Benchmark for CeCo2Si2 (I4/mmm)

### Lattice constant c
| source | value | notes |
|---|---|---|
| PBEsol | 9.727 Å | calculated |
| lab | 9.78 Å | diffraction |

### Lattice constant a
| source | value | notes |
|---|---|---|
| PBEsol | 3.881 Å | calculated |
| lab | 3.96 Å | diffraction |

### Volume
| source | value | notes |
|---|---|---|
| PBE | 15.17 Å³/atom | calculated |
| PBEsol | 14.65 Å³/atom | calculated |
| r2SCAN | 15.25 Å³/atom | calculated |
| PET-OMat-S (machine-learned potential) | 15.18 Å³/atom | calculated |
| r²SCAN+rVV10 | 14.81 Å³/atom | calculated |
| SevenNet-0 (machine-learned potential) | 15.21 Å³/atom | calculated |
| lab | 15.34 Å³/atom | diffraction |

### Band gap
| source | value | notes |
|---|---|---|
| r2SCAN | 0.00 eV | calculated |
| r²SCAN+rVV10 | 0.00 eV | calculated |
| PBE | 0.00 eV | calculated |
| LDA | 0.00 eV | calculated |
| PBEsol | 0.00 eV | calculated |
| MS2 | 0.00 eV | calculated |
| lab | 0 eV | a metal, no gap |